First-principles data

compound	space group	case	observed	theory	remark	result
YSi2	P6/mmm	+3% biaxial strain in the (0001) plane	-	rSCAN	-	DOS near EF (about ±0.2 eV) 0.577 states/eV per atom; E_strained − E_unstrained 18.28 meV/atom; half-trace of the in-plane stress tensor (compression negative) 5.235 GPa
rutile SnO₂	P4₂/mnm, #136	-	formation enthalpy = -138.8 kcal/mol (rutile)	GGA-PBEsol	-	ΔHf -1.74 eV per atom
ordered Hf₀.₂₅Zr₀.₅Ti₀.₂₅O₂	I4̄2m, #121	-	-	PET-MAD-S 1.6 (machine-learned potential)	-	mean atomic volume 11.0 Å^3/atom
Ga2AlSbAs2	Cm	+2% biaxial strain in the (001) plane	-	r2SCAN meta-GGA	-	longest Al bond length in the first coordination shell 2.674 Å; ε⊥ (normal to the (001) plane) -1.409 %
Pb2GeSi5	Cm	-3% uniaxial strain along [010]	-	GGA-PBEsol	-	mean atomic volume 24.0 Å^3/atom
ordered Ga₀.₂₅Al₀.₇₅Sb₀.₅As₀.₅	Pm, #6	-	-	r2SCAN meta-GGA	-	a 6.878 Å; b 4.180 Å; cell length c 7.229 Å; mass per unit volume 4.347 g/cc; nearest-neighbor distance averaged over all atoms 2.517 Å; lattice angle β of the conventional cell 90.03 degrees
η-AuSn₄	Ccce, #68	-0.75% biaxial strain parallel to (001)	-	GGA-PBE	-	computed bandgap 0.00 eV
Hf3ZrN4	C2/m	-	-	GGA-PBE	-	shortest N–neighbor distance in the first coordination shell 2.245 Å; longest N bond length in the first coordination shell 2.319 Å
hexagonal WN	P6̄m2, #187	using the WC cell parameters	-	GGA-PBEsol	-	nearest-neighbor distance averaged over all atoms 2.193 Å; average of the 6 shortest interatomic distances from the N site 2.193 Å
Mo3 N4 Ti1	P3̄m1, #164	-	-	MACE-MPA-0 (machine-learned potential)	-	mean atomic volume 9.9 Å^3/atom
Nb1 O8 V3	C2/m, #12	-	-	GGA-PBE	-	maximum site-projected spin moment 1.040 μB
Mg1 Nb2 O9 Sr3	P3̄m1, #164	[112̄0] axis strained by +1%, remaining dimensions unchanged	-	GGA-PBE	-	nearest-neighbor distance averaged over all atoms 2.145 Å; shortest Sr–neighbor distance in the first coordination shell 2.820 Å; longest Sr bond length in the first coordination shell 2.913 Å
Lu2ScIn9	P-3m1	-	-	PET-OMAD-S (machine-learned potential)	-	Voigt–Reuss–Hill shear modulus 22.93 GPa; Young's modulus (Voigt–Reuss–Hill average) 61.26 GPa; elastic stiffness constant C11 95.87 GPa; elastic stiffness constant C12 48.35 GPa; elastic stiffness constant C13 43.23 GPa; elastic stiffness constant C33 99.04 GPa
Ga1 Ir4 Sr2 Ta2	C2/m, #12	-	-	r2SCAN meta-GGA	doubtful: it includes the strain energy of another functional's geometry	ΔHf -0.56 eV per atom
Fe2Mn	I4/mmm	-1.5% uniaxial strain along [110]	-	LAK	doubtful	mean atomic volume 14.0 Å^3/atom
O3 Pb1 Rb2	Cmcm, #63	[100] axis strained uniaxially by +1.6%	-	PBE+D3	-	E_strained − E_unstrained 0.933 meV/atom; uniaxial stress σ (positive in tension) 0.835 GPa
alpha-CsCl	-	-	volume = 35.04 Å³/atom (diffraction)	PET-MAD-S 1.6 (machine-learned potential)	-	mean atomic volume 35.5 Å^3/atom
Ti1 W1	R3, #146	-	-	r2SCAN meta-GGA	-	ΔHf 0.07 eV per atom
O5 Y2 Zr1	C2/c, #15	+1.5% biaxial strain parallel to (001)	-	GGA-PBEsol	-	a 11.89 Å; b 5.570 Å; cell length c 7.584 Å; mass per unit volume 5.088 g/cc; nearest-neighbor distance averaged over all atoms 2.126 Å; shortest Zr–neighbor distance in the first coordination shell 2.095 Å
anatase HfO₂	-	-	-	GGA-PBEsol	doubtful	relative energy (fluorite-type polymorph taken as zero) -30.24 meV/atom
beta-quartz SiO₂	-	-0.5% biaxial strain parallel to (0001)	unstrained SiO2 (P42/mnm): optical gap = 8.75 eV (single crystal, 290 K, optical absorption threshold)	PBE+D3(BJ)	-	computed Eg^dir 5.814 eV
ordered W₀.₅Mo₀.₅O₂	P4̄2₁m, #113	-	-	MACE-MPA-0 (machine-learned potential)	doubtful: it relaxed to a cell whose proportions differ from the given one's by over 8%	elastic stiffness constant C44 66.08 GPa; VRH Poisson's ratio 0.351; vL (polycrystal) 6.271 km/s; polycrystalline shear wave velocity 3.002 km/s; elastic Debye temperature θD 432.5 K
K3 Nb1 O8	I4̄2m, #121	+1% biaxial strain parallel to (110)	-	GGA-PBEsol	-	mean atomic volume 15.1 Å^3/atom
N6 Ta1 W5	Pm, #6	+1.6% (001) biaxial strain, out-of-plane dimension fixed	-	r2SCAN meta-GGA	-	nearest-neighbor distance averaged over all atoms 2.194 Å; shortest W–neighbor distance in the first coordination shell 2.173 Å; longest W bond length in the first coordination shell 2.294 Å
Ge1 O4 Ti1	F4̄3m, #216	using the SiGeO₄ cell parameters	-	LAK	doubtful	hole conductivity effective mass (directional harmonic mean) 2.325 mₑ
Co3 Ni3 Pt2	P4̄m2, #115	+1.6% biaxial strain parallel to (001)	-	rSCAN	-	DOS near EF (about ±0.2 eV) 0.735 states/eV per atom; spin polarisation near the Fermi level -60.73 %; maximum site-projected spin moment 2.115 μB; E_strained − E_unstrained 4.584 meV/atom; half-trace of the in-plane stress tensor (compression negative) 3.846 GPa
Pb1 S1 Se1 Sn1	R3m, #160	-	-	revPBE	doubtful: the gap is so narrow that the bands may be crossed or inverted	computed bandgap 0.10 eV
Ge2STe	Pm	-1.6% biaxial strain in the (100) plane	-	SCAN	doubtful: the gap is so narrow that the bands may be crossed or inverted	computed bandgap 0.10 eV
O6 Ru1 Sr2 Zr1	Pmna, #53	-	-	GGA-PBE	doubtful	spin polarisation near the Fermi level -64.23 %; maximum site-projected spin moment 1.113 μB
C1 Hf1 N1 Ti1	I4̄m2, #119	-	-	SevenNet-0 (machine-learned potential)	-	ΔHf -1.40 eV per atom
Ge1 Sb2 Se1 Te3	-	sheet, uniaxially strained by +1% along a shortest lattice vector	-	DFT-LDA	-	E_strained − E_unstrained 0.610 meV/atom; uniaxial membrane stress (negative in compression) 0.944 N/m
Nb2 Ni1 Pt1 Si2	P2₁/m, #11	-	-	GGA-PBE	-	DOS near EF (about ±0.4 eV) 0.522 states/eV per atom